DFT results

Compound, Space group, System, Theory, Formation energy [eV per atom], expt.
Hf3Ge2, P4/mbm, -, LAK, -0.7, -
Ni2HfGa, Fm-3m, -, r2SCAN0, -0.5, -
calcite-type VBO3, R-3c, -, r2SCAN+D4, -2.7, -
rock-salt SrO, Fm-3m, on the r2SCAN structure, RPA, -3.0, "formation enthalpy -592 kJ/mol (298 K, Kubaschewski thermochemical tables)"
ZnAl2O4 spinel, Fd-3m, -, r2SCAN+D3, -2.9, "formation enthalpy -2071.1 kJ/mol (cubic, 298 K)"
cubic SrF2, -, -, OFR2, -3.9, formation enthalpy -4.1962 eV/atom (298 K)
half-Heusler SnPdHf, -, -, rev-vdW-DF2, -0.7, -
ZnS2, Pa-3, -, OFR2, -0.5, -
K2Cd(CN)4, Fd-3m, -, rev-vdW-DF2, -0.1, -
B2 CoZr, -, -, "MACE-MPA-0 (a learned potential that was trained on PBE), at its own relaxed structure and not DFT's", -0.3, "formation enthalpy -71.6 kJ/mol (298 K, direct synthesis calorimetry)"
kesterite-type SnZnCu2S4, -, -, r2SCANh, -0.6, formation enthalpy -467.6 kJ/mol
β-Ga2Se3, Cc, -, BEEF-vdW, -0.6, "Ga2Se3 (cubic, F-43m): formation enthalpy -408.8 kJ/mol (298 K)"
Bi2Ge3O9, P63/m, -, PBE+D3, -1.5, -
CrF2, P2_1/c, -, optB86b-vdW, -2.3, "formation enthalpy -775.3 kJ/mol (monoclinic, 298 K)"
Bi2Pb3S6, Cmcm, -, rVV10, -0.5, -
La2O2(SO4), C2/c, -, PBEsol, -2.8, -